DFT results

| Formula | Symmetry | Case | Method | Remark | Average volume per atom [Å³/atom] | experiment |
|---|---|---|---|---|---|---|
| AgNi2InSb | P3m1 | - | PET-OMat-S (machine-learned potential) | - | 17.5 | - |
| Ag3AuTeSe | R3 | +0.8% biaxial strain in the (0001) plane | r2SCAN | - | 24.3 | - |
| MgY2InO | P4/mmm | - | MACE-MPA-0 (machine-learned potential) | - | 22.8 | - |
| Sr2HgMoO6 | I4/m | - | r2SCAN | - | 14.0 | - |
| Ga5PSb4 | R3m | - | r2SCAN | - | 27.1 | - |
| Ca2ZnHgAs2 | Cm | - | N12 | - | 23.4 | - |
| double perovskite Ba2ErSbO6 | - | - | LDA+U | - | 14.3 | volume 14.80 Å³/atom (diffraction) |
| FeGe2 | I4/mcm | -2.4% uniaxial strain along [001] | HSE06 | doubtful | 14.8 | - |
| La2Pd2PBiO2 | P4mm | at 5 GPa | HSE12s | - | 18.5 | - |
| LaRu2Ga2B | P4/mmm | - | SevenNet-l3i5 (machine-learned potential) | - | 16.7 | - |
| Pd5Ge7 | I4mm | - | r2SCAN | - | 17.4 | - |
| ordered Mg0.5Zn0.5Hf | P4mm | - | HSEsol+SOC | - | 19.8 | - |